Task: estimate the GGA-PBEsol result for ordered Ta0.5Nb0.5C (No. 5).
Answer: mass per unit volume 11.26 g/cm³, mean nearest-neighbour distance 2.217 Å, length of lattice vector a 10.89 Å, b 6.287 Å, lattice parameter c 5.444 Å and angle between the a and c axes of the conventional cell 109.5 deg

Task: estimate the PBE0@PBE result for ZrO2 (P42/nmc) (-0.8% biaxial strain in the (001) plane).
Answer: calculated bandgap 6.83 eV
Experiment gives unstrained ZrO2 (tetragonal, P42/nmc) a band gap of 5.8 eV.

Q: What does GW (G₀W₀@PBE) give for Sb2Se2Te (R-3m)?
A: The calculated direct gap Eg,dir is 0.312 eV.

Task: estimate the PET-OMAD-S+D3(BJ) (machine-learned potential) result for intermetallic CaMg7Sn4 (No. 215) (remark: without LO-TO splitting).
Answer: highest-frequency Γ mode without LO–TO splitting 264 1/cm

Task: estimate the PET-OMAD-S (machine-learned potential) result for shcherbinaite (vanadium(V) oxide).
Answer: volume per atom 12.8 Å^3/atom
Experiment gives it a volume of 12.65 Å³/atom (diffraction).

Q: What does PET-OMat-S (machine-learned potential) give for InAlO3 (P63/mmc) (-1% uniaxial strain along [0001])?
A: The frequency of the lowest Γ-point optical mode (negative values denote imaginary frequencies) is 92.51 1/cm.

Task: estimate the MACE-MPA-0 (machine-learned potential) result for Mn6InGaC2 (P4/mmm) (-1.5% biaxial strain in the (001) plane).
Answer: volume per atom 11.8 Å^3/atom

Q: What does GGA-PBEsol give for FeNiB (Fmmm)?
A: The net magnetic moment μ is 0.60 μB per atom.